Q: What does PET-OMat-S (machine-learned potential) give for Hf4InGaN2 in No. 187?
A: The lowest zone-center optical phonon frequency (negative if imaginary) is 51.20 cm^-1.

Q: What does MACE-MPA-0 (machine-learned potential) give for Co5Ag3 in No. 25?
A: The ΔHf is 0.39 eV per atom.

Task: estimate the HSE06+D3 result for Zr3TiS8 in No. 166 (pressure: 3 GPa).
Answer: relative volume change -8.575 %

Q: What does HSE06+D3 give for C4H10NO5Re in No. 29 (pressure: 1 GPa)?
A: The atomic volume is 8.9 A^3/atom.
When C4H10NO5Re (Pca21) at ambient pressure is measured, the volume is 9.40 Å³/atom (100 K, diffraction).

Q: What does DFT-PBEsol give for pentacopper silicide in No. 12 (keeping the Cu5Ge lattice)?
A: The density of states within about 0.2 eV of the Fermi energy is 0.300 states/eV per atom.

Task: estimate the DFT-PBEsol result for La2ScAg in No. 139.
Answer: calculated band gap Eg 0.00 eV

Task: estimate the AM05 result for AlB2-type HfB2 in P6/mmm (+3% uniaxial strain along [0001]).
Answer: lowest zone-center optical phonon frequency (negative if imaginary) 436.5 cm^-1

Q: What does PET-OMat-S (machine-learned potential) give for MnCrP2 in No. 194?
A: The second-order elastic constant C44 is 174.3 GPa, the polycrystalline Poisson's ratio ν (Hill average) is 0.256, the aggregate compressional wave velocity VP is 6.944 km/s, the transverse acoustic velocity vT in polycrystalline form is 3.978 km/s and the Debye temperature ΘD from the average sound velocity is 569.1 K.

Task: estimate the PET-OMat-S (machine-learned potential) result for SrCuNiP2 in C2.
Answer: atomic volume 16.0 A^3/atom

Task: estimate the MACE-MPA-0+D3(BJ) (machine-learned potential) result for RbSc5Te8 in No. 12 (ε_[100] = -2%, uniaxial).
Answer: strain energy per atom 1.832 meV/atom and applied uniaxial stress (σ > 0 for tension) -0.984 GPa

Task: estimate the PET-MAD-S 1.6 (machine-learned potential) result for Sr2Pd4As3Pb in P-4m2.
Answer: lowest zone-center optical phonon frequency (negative if imaginary) 42.82 cm^-1

Q: What does DFT (r2SCAN) give for TaVGe in No. 74 (ε_[100] = -2.4%, uniaxial)?
A: The atomic volume is 14.8 A^3/atom.